Within r2SCAN+rVV10, 1T-FeCl$_{2}$ (P$\bar{3}$m1) is found to have a net magnetization of 0.0 Bohr magnetons per atom. Experiment gives FeCl2 (R-3m) a saturation moment per atom of 1.467 μB (single crystal, in a saturating field, 4.2 K, saturation magnetisation above the metamagnetic transition). Ag$_{5}$Sb$_{2}$Ni$_{3}$O$_{10}$ (P$\bar{1}$) was studied in r²SCAN, where its maximum local spin moment equals 1.650 μ_B. Within r²SCAN, Y$_{3}$FeO$_{6}$ (Cmc2$_{1}$) is found to have a maximum local spin moment of 3.950 μ_B. Co3Pd (R-3m) (-2% biaxial strain in the (0001) plane) was studied in EAM (force field), where its strain energy E$_{s}$ equals 10.43 meV/atom and its avg. in-plane stress (+ = tension) equals -7.153 GPa. Cs$_{2}$MgS$_{2}$O$_{6}$ (R$\bar{3}$m) was studied in GGA-PBEsol, where its B$_{0}$ equals 29 GPa. Li$_{2}$Pt$_{7}$Pd$_{7}$ (C2) ((001) biaxial strain, ε$_{∥}$ = +1.5%, ε$_{⊥}$ = 0) was studied in GGA-PBEsol, where its DOS near E$_{F}$ (about ±0.4 eV) equals 1.064 states/eV per atom and its avg. in-plane stress (+ = tension) equals 6.840 GPa. calcite-type VBO$_{3}$ (+1% biaxial strain parallel to (0001)) was studied in GGA-PBE, where its net magnetization equals 0.4 Bohr magnetons per atom. When unstrained VBO3 (R-3c) is measured, the saturation moment per atom is 0.362 μB (single crystal, static magnetisation). Within SevenNet-0 (machine-learned potential), a 2D sheet of TlI (biaxial strain ε$_{∥}$ = +0.5%) (remark: without LO-TO splitting) is found to have a highest-frequency Γ mode without LO–TO splitting of 78 cm⁻¹. ordered In$_{0.5}$Ga$_{0.5}$As (P3m1) was studied in MACE-MPA-0+D3(BJ) (machine-learned potential), where its volume equals 26 A^3/atom. CsInOS (Pmm2) was studied in GGA-PBE, where its maximum first-shell bond length around cesium equals 2.864 angstrom. Within GGA-PBEsol, fcc CrH$_{2}$ (remark: not the ground state) is found to have an average Fermi velocity of 3.299 10⁵ m/s, a DOS spin polarization near E$_{F}$ of 3.71 % and a maximum local spin moment of 0.644 μ_B. Al$_{4}$B$_{4}$N$_{7}$As (Pmm2) was studied in rev-vdW-DF2, where its volume equals 13 A^3/atom. Within RPBE, L12 LaSn$_{3}$ is found to have a theoretical energy gap of 0.0 eV. When LaSn3 (Pm-3m) is measured, the band gap is 0 eV (a metal, no gap). Ag$_{3}$Cd (P6$_{3}$/mmc) (+2% uniaxial deformation along [11$\bar{2}$0]) was studied in GGA-PBEsol, where its lattice constant a equals 5.786 angstrom, its length of lattice vector c equals 4.734 angstrom, its calculated density equals 10.40 g/cm3, its mean distance to the closest neighbouring atom equals 2.877 angstrom, its minimum first-shell distance around Cd equals 2.892 angstrom and its maximum first-shell bond length around cadmium equals 2.959 angstrom. Si-II (-1.2% uniaxial deformation along [110]) was studied in GFN1-xTB (tight binding), where its volume equals 17 A^3/atom. Experiment gives unstrained Si (Fd-3m) a volume of 20.02 Å³/atom (diffraction). Ta$_{5}$Mo$_{3}$ (R32) was studied in DFT-LDA, where its volume equals 17 A^3/atom. LaYPt$_{4}$Ga$_{4}$ (P4mm) (-1% biaxial strain parallel to (001)) was studied in r²SCAN, where its strain energy E$_{s}$ equals 0.904 meV/atom and its avg. in-plane stress (+ = tension) equals -0.986 GPa. Cd$_{5}$Zn$_{5}$S$_{2}$Te$_{8}$ (Cm) (+2% biaxial strain parallel to (100)) was studied in DFT-LDA, where its harmonic mean of the directional hole effective masses equals 0.165 m_0. Within r²SCAN, Sr$_{2}$ZrTiO$_{6}$ (Amm2) (space group Cm before optimization) is found to have an E$_{form}$ of -3.5 eV/atom. MnFeCo3Pd3 (P4mm) was studied in PET-OMat-S (machine-learned potential), where its minimum optical phonon frequency ω$_{min}$ at the Γ point (imaginary modes negative) equals 110.2 cm⁻¹. GaAlAsSb (R3m) (-2% biaxial strain parallel to (0001)) was studied in GGA-PBE, where its strain energy E$_{s}$ equals 9.127 meV/atom and its avg. in-plane stress (+ = tension) equals -2.745 GPa. Within r²SCAN, Ag$_{2}$TaNbO$_{6}$ (R3) (+1.6% biaxial strain parallel to (11$\bar{2}$0)) is found to have a strain energy E$_{s}$ of 4.402 meV/atom and an avg. in-plane stress (+ = tension) of 3.547 GPa. Within r²SCAN, delafossite LuAgO$_{2}$ (R$\bar{3}$m) is found to have a CBM effective mass of 0.52 m_0. Within PET-OMat-S (machine-learned potential), TaWS$_{8}$ (P422) (remark: without LO-TO splitting) is found to have a highest-frequency Γ mode without LO–TO splitting of 353 cm⁻¹. Within GGA-PBEsol, In$_{2}$GaAlP$_{4}$ (P1) (P1 ordering, 58% unlike pairs) is found to have a calculated density of 4.117 g/cm3, a mean distance to the closest neighbouring atom of 2.405 angstrom, a lattice constant a of 7.685 angstrom, a lattice parameter b of 7.697 angstrom and a length of lattice vector c of 7.987 angstrom. Within PET-OMat-S (machine-learned potential), CdCu$_{3}$O$_{4}$ (P3m1) is found to have a VRH shear modulus G of 8.33 GPa, a VRH Young's modulus of 24.41 GPa, an elastic stiffness coefficient c$_{11}$ of 132.6 GPa, an elastic stiffness coefficient c$_{12}$ of 101.8 GPa, an elastic stiffness coefficient c$_{13}$ of 99.80 GPa and an elastic stiffness coefficient c$_{33}$ of 190.8 GPa. Within PET-MAD-S 1.6 (machine-learned potential), AgAuSe (P6$_{3}$/mmc) (remark: doubtful: it relaxed to a cell whose proportions differ from the given one's by over 8%) is found to have a volume of 21 A^3/atom. A 2D sheet of SnPtS$_{3}$Se (+1.5% uniaxial strain along the shortest lattice vector) was studied in PBE0@PBE (remark: doubtful), where its conduction band minimum below the vacuum level equals 4.5 eV. Within DFT-LDA, ordered Si$_{0.5}$Ge$_{2.5}$Sb$_{4}$ (Pm) is found to have a volume of 30 A^3/atom. A 2D sheet of Ba$_{3}$SO$_{6}$ was studied in GGA-PBE, where its ionization energy equals 4.4 eV. Within GGA-PBE, YSc2Ga2N5 (R-3m) is found to have an E$_{form}$ of -1.0 eV/atom. Within GGA-PBEsol, In3AlO6 (R3) (-2.4% biaxial strain in the (0001) plane) is found to have a strain energy E$_{s}$ of 16.04 meV/atom and an avg. in-plane stress (+ = tension) of -9.443 GPa.